Q: What does rev-vdW-DF2 give for ordered SnS1.5Se0.5 (Pm, no. 6) (remark: doubtful: it relaxed to a cell whose proportions differ from the given one's by over 8%)?
A: The ΔE vs. Cm order is -0.164 meV/atom.

Q: What does optPBE-vdW give for TeP2O6F2 (P-3, no. 147) (+1% equibiaxial strain in (0001))?
A: The elastic strain energy is 0.229 meV/atom and the average of the two in-plane principal stresses (tension taken as positive) is 0.469 GPa.

Task: estimate the vdW-DF2 result for TiCo7 (Fm-3m, no. 225).
Answer: N(E) within ~0.2 eV of E_F 1.342 states/eV per atom, degree of spin polarisation around E_F -33.95 % and maximum site-projected spin moment 1.255 μB

Task: estimate the r2SCAN-L result for Co2AgAl4 (R-3m, no. 166) (ferromagnetic order).
Answer: N(E) within ~0.4 eV of E_F 0.521 states/eV per atom, degree of spin polarisation around E_F -27.30 % and maximum site-projected spin moment 0.770 μB

Q: What does r2SCAN give for Au3Ga (R3, no. 146)?
A: The N(E) within ~0.4 eV of E_F is 0.219 states/eV per atom.

Q: What does r2SCAN give for CoTaNbSb3 (I212121, no. 24)?
A: The ΔH_f is -0.07 eV per atom.

Task: estimate the OFR2 result for Mg3Lu4Ga (P4/mmm).
Answer: volume per atom 23.6 Å³/atom

Q: What does rVV10 give for UNi6Ge6 (P6/mmm)?
A: The magnetic moment per atom is 0.19 Bohr magnetons per atom.

Q: What does rMS-RPBEl give for HfSn4Se10 (P-3m1, no. 164) (remark: doubtful: it includes the strain energy of another functional's geometry)?
A: The ΔH_f is -0.47 eV per atom.

Q: What does MACE-MPA-0 (machine-learned potential) give for V4Mn (R-3m)?
A: The ΔH_f is -0.16 eV per atom.

Task: estimate the PBEsol result for ordered Ge0.75Si0.25 (C2/m, no. 12) (uniaxial ε_[100] = +1.5%, ε_⊥ = 0) (remark: doubtful: the gap is so narrow that the bands may be inverted).
Answer: average electron effective mass 0.11 mₑ

Q: What does GW (G₀W₀@PBE) give for ilmenite cadmium titanium oxide (under an applied pressure of 6 GPa)?
A: The calculated minimum direct energy gap is 4.611 eV.
In experiments on CdTiO3 (R-3), the band gap is 4.0 eV (film, 151.04 nm, UV-Vis transmission).